{"compound": "Mn3VSe8", "space_group": "No. 164", "method": "r2SCAN+rVV10", "volume [Å³/atom]": 20.8}
{"compound": "LaTe2", "space_group": "No. 12", "observed": "LaTe2 (P4/nmm): volume 31.74 Å³/atom (diffraction)", "method": "DFT (PBEsol)", "volume [Å³/atom]": 35.6}
{"compound": "ordered Ga0.2Al0.8P", "space_group": "No. 82", "method": "DD-RSH-CAM", "calculated band gap [eV]": 2.35}
{"compound": "CaVZnF6", "space_group": "No. 149", "method": "DFT (PBEsol)", "calculated band gap [eV]": 0.46}
{"compound": "GaAl2Sb3", "space_group": "No. 20", "method": "DD-r2SCANH+SOC", "calculated band gap [eV]": 1.37}
{"compound": "HgMn3Se3Te", "space_group": "No. 156", "method": "DFT (PBEsol)", "remark": "not the ground state", "volume [Å³/atom]": 26.8}
{"compound": "ordered GaP0.8Sb0.2", "space_group": "No. 119", "method": "N12", "formation energy [eV/atom]": -0.33}
{"compound": "Ga4GeO4", "space_group": "No. 82", "method": "WC", "calculated band gap [eV]": 0.65}
{"compound": "Ni2In-type Mg2Si", "observed": "Mg2Si (Fm-3m): volume 21.22 Å³/atom (diffraction)", "method": "r2SCAN+rVV10", "volume [Å³/atom]": 19.4}
{"compound": "O3-LiMoO2", "method": "DFT (r2SCAN)", "density of states within about 0.4 eV of the Fermi level [states/eV per atom]": 0.238}
{"compound": "NaAlSnTeSe3", "space_group": "No. 1", "system": "at 4 GPa", "method": "DFT (r2SCAN)", "static dielectric constant": 9.1}
{"compound": "TaRh2", "space_group": "No. 11", "method": "DFT-LDA", "density of states within about 0.4 eV of the Fermi level [states/eV per atom]": 0.659}
{"compound": "La6Al2O", "space_group": "No. 225", "system": "+1.5% [110] uniaxial strain, lateral dimensions fixed", "method": "hybrid DFT (HSE06)", "density of states within about 0.2 eV of the Fermi level [states/eV per atom]": 0.708, "energy relative to the unstrained cell [meV/atom]": 1.532, "uniaxial stress, positive in tension [GPa]": 1.174}
{"compound": "HfZrMoRh", "space_group": "F-43m", "method": "DFT (PBEsol)", "calculated band gap [eV]": 0.00}
{"compound": "RbScZnBr4Cl2", "space_group": "C2", "method": "DFT (r2SCAN)", "formation energy [eV/atom]": -1.87}
{"compound": "MgCd3S3Se", "space_group": "No. 8", "method": "DFT (r2SCAN)", "mean electronic relative permittivity": 5.113, "long-wavelength refractive index (mean over directions)": 2.261}